First-principles data

O9 Re1 W2 (#65), +0.75% axial strain in the [100] direction by PET-OMAD-S (machine-learned potential) -> V/N 13.6 A^3/atom
Al5 As3 P2 (#160), +1% biaxial strain parallel to (0001) by DFT-LDA -> V/N 21.7 A^3/atom
Ge1 Hf2 O8 Sn1 (#12) by GGA-PBEsol -> V/N 10.5 A^3/atom
Hf2 O8 Ti1 Zr1 (#8) by r²SCAN -> V/N 13.4 A^3/atom
K2MnF4 (I4/mmm) by GGA-PBEsol -> V/N 16.4 A^3/atom
theophrastite (H<sub>2</sub>NiO<sub>2</sub>), -0.75% biaxial strain parallel to (0001) by LDA+U -> V/N 7.0 A^3/atom [observed: unstrained H2NiO2 (P-3m1): volume = 7.80 Å³/atom (293 K, diffraction)]
Ni3Cd3S4 (Pm) by PET-OMat-S (machine-learned potential) -> V/N 20.3 A^3/atom
Ba2Hf2N3F3 (P-4m2) by GGA-PBE -> V/N 15.9 A^3/atom
Co2 Fe3 Ni7 (#47), -3% biaxial strain parallel to (001) by GGA-PBE -> V/N 10.8 A^3/atom
Al3 Ni4 Zn1 (#123) by GGA-PBEsol -> V/N 11.7 A^3/atom
Ge1 Si4 (#160), +1% axial strain in the [0001] direction by GFN1-xTB (tight binding) -> V/N 22.5 A^3/atom
Ag5 In3 Sb4 (#25) by GGA-PBEsol -> V/N 22.7 A^3/atom
Bi1 O4 P1 (#65) by PET-OMAD-S (machine-learned potential) -> V/N 11.6 A^3/atom [observed: Bi1 O4 P1 (P21/m): volume = 13.44 Å³/atom (diffraction)]
Al1 Mo3 W2 (#6), -1% biaxial strain parallel to (100) by r²SCAN -> V/N 15.4 A^3/atom
O6 Pb1 Sn1 Sr1 Zr1 (#216) by SevenNet-0 (machine-learned potential) -> V/N 14.4 A^3/atom
Cr1 Mo1 O6 (#99) by SevenNet-l3i5 (machine-learned potential) (remark: doubtful: it relaxed to a cell whose proportions differ from the given one's by over 8%) -> V/N 15.4 A^3/atom
C1 Rh3 Y1 (#221) by r2SCAN+D3(BJ) -> V/N 14.1 A^3/atom
monoclinic ZrO<sub>2</sub> (#14) by MACE-MPA-0 (machine-learned potential) -> V/N 12.3 A^3/atom [observed: volume = 11.88 Å³/atom (diffraction)]
C2 N3 Nb5 (#12) by revPBE -> V/N 11.2 A^3/atom
Zr<sub>2</sub>AlC MAX phase (#194), at 3 GPa by DFT-LDA -> V/N 16.4 A^3/atom
Co1 H6 Ti2 Y1 (#38) by MACE-MPA-0 (machine-learned potential) -> V/N 8.6 A^3/atom
Ca1 Mg1 Se8 Te2 (#82), at 8 GPa by PET-MAD-S 1.6 (machine-learned potential) -> V/N 23.3 A^3/atom
Ce1 Si1 (#62), -3% axial strain in the [010] direction by GGA-PBE -> V/N 22.9 A^3/atom [observed: unstrained Ce1 Si1 (Pnma): volume = 24.42 Å³/atom (diffraction)]
Cd1 Mg1 S2 (#160) by r²SCAN -> V/N 24.0 A^3/atom
C1 Hf6 N5 (#12), +1.6% axial strain in the [100] direction by GGA-PBE -> V/N 11.9 A^3/atom
Pt2 Se6 Ta1 (#164) by rev-vdW-DF2 -> V/N 21.9 A^3/atom
K3 O12 W4 (#229) by MACE-MPA-0 (machine-learned potential) -> V/N 13.3 A^3/atom
O4 Si1 Ti1 (#30), -1% biaxial strain parallel to (001) by GGA-PBE -> V/N 9.0 A^3/atom
bcc Sn (#229) by WC -> V/N 26.2 A^3/atom [observed: Sn (I41/amd): volume = 27.06 Å³/atom (298 K, diffraction)]
Ta2Co21B6 (Fm-3m) by GGA-PBE -> V/N 9.9 A^3/atom
Mn1 Te6 Zn5 (#156) by GGA-PBEsol -> V/N 29.1 A^3/atom
Na2 Pt1 (#194) by rSCAN -> V/N 20.9 A^3/atom